| formula | symmetry | system | method | remark | calculated E_g^dir [eV] | measured |
|---|---|---|---|---|---|---|
| Li2BiNbO6 | R3 | - | GW (G0W0@PBE) | - | 2.840 | - |
| Zr3TiO8 | I-42m | -1.5% biaxial strain in the (001) plane | PBE | - | 3.580 | - |
| BaPbZr2O6 | Pmm2 | - | RPBE | - | 3.590 | - |
| In4Te2SeS | P3m1 | - | PBEsol+D3 | doubtful: the gap is so narrow that the bands may be crossed or inverted | 0.123 | - |
| GaAl3O6 | R3 | [11-20], [1-100] shear strain component = +1.5% | HSE06@PBE | - | 6.696 | GaAl3O6 (alloy, R-3c): band gap = 7.88 eV (film, XPS energy-loss onset) |
| HfZrO4 | P-4m2 | - | GW (G0W0@PBE) | - | 6.026 | - |
| MgSnN2 | R3m | - | LAK | - | 0.220 | MgSnN2 (alloy, Fm-3m): band gap = 2.3 eV |
| Zr3Si3N8 | R3 | - | RPBE | - | 2.536 | - |
| HfW2S3Se3 | - | two-dimensional crystal, biaxial strain ε_∥ = +0.5% | HSE06@PBE | - | 0.976 | - |
| ZnS | P63mc | - | RPBE | - | 2.409 | ZnS (cubic, F-43m): band gap = 3.8 eV (single crystal) |
| GaAlN2 | Pm | under biaxial strain of -0.75% in the (100) plane | PBE | - | 2.477 | - |
| Ge3SiO8 | C2 | +1.6% equibiaxial strain in (010), other strain components zero | HSE06@PBE | - | 5.467 | - |
| hexagonal ZnSe | - | under biaxial strain of -3% in the (0001) plane | PBE0@PBE | - | 2.939 | unstrained ZnSe (wurtzite, P63mc): band gap = 2.8 eV (300 K, direct) |
| Pb3ZrTi2O9 | P-3m1 | - | HSE06 | - | 3.509 | - |
| HfSi3O8 | P3m1 | - | HSE06 | - | 6.049 | - |
| β-LaSc3B4O12 | - | ε_[1-100] = -3%, uniaxial | r²SCAN+rVV10 | - | 5.081 | - |